compound; space group; system; method; cell volume per atom [Å³/atom]; experiment
CrAu2Pd; P4/mmm; -; DFT (PBEsol); 15.6; -
B2 RhGa; Pm-3m; -; hybrid DFT (HSE06); 13.5; volume = 13.55 Å³/atom (diffraction)
Ga4In2N4SbP; #8; -; PET-OMat-S (machine-learned potential); 16.7; -
zinc-blende cadmium(II) telluride; -; -; PET-OMat-S (machine-learned potential); 36.4; volume = 34.01 Å³/atom (diffraction)
TaFeNi2; #139; -; r²SCAN+rVV10; 12.2; -
AgCuF6; #148; biaxially strained by +2.4% in the (11-20) plane; hybrid DFT (HSE06); 13.4; -
MgCd3Se4; #215; -; DFT-LDA; 26.7; -
BiPTe2S; #10; -; HSE06+D3(BJ); 26.1; -
InAl2NAs2; #44; biaxially strained by -0.75% in the (100) plane; SOGGA; 19.3; -
WMo3; Immm; -; EAM (force field); 15.8; -
LiF; Fm-3m; -1.6% biaxial strain in the (110) plane; DFT (PBEsol); 7.8; unstrained LiF (Fm-3m): volume = 8.17 Å³/atom (diffraction)
CoRh2Ni3Zn6; #71; -; hybrid DFT (HSE06); 12.3; -